Calculated properties

Crystal, Symmetry, Method, Volume [A^3/atom], lab value
CuSCN, Pbca, AM05, 16.0, volume 16.53 Å³/atom (diffraction)